r²SCAN run on Na4Tb3BiS8 in R-3m finished: mean atomic volume = 23 A^3/atom
r²SCAN run on CuAgZn4 in P4/mmm finished: mean atomic volume = 14 A^3/atom
r²SCAN run on Ba3O(CO4) in I4/mcm finished: mean atomic volume = 15 A^3/atom
r²SCAN run on ScPtSi2 in Cmcm finished: mean atomic volume = 17 A^3/atom
r2SCAN+U run on MgZnNiF6 in P-31c finished: mean atomic volume = 11 A^3/atom
r²SCAN run on EuGaGe in P63/mmc finished: mean atomic volume = 23 A^3/atom [measured: volume = 23.68 Å³/atom (292 K, diffraction)]
r2SCAN+rVV10 run on AgSb2Te3 in Immm finished: mean atomic volume = 29 A^3/atom
r²SCAN run on Pd6SiAs2 in P-62m finished: mean atomic volume = 15 A^3/atom
r²SCAN run on Ba6Cu2Sn7 in C2/m finished: mean atomic volume = 34 A^3/atom
r²SCAN run on AcMg2Au in Cmcm finished: mean atomic volume = 26 A^3/atom
r2SCAN+rVV10 run on Sr4Sb3 in I-43d finished: mean atomic volume = 35 A^3/atom
r²SCAN run on Pt2CuIn in P4/mmm finished: mean atomic volume = 15 A^3/atom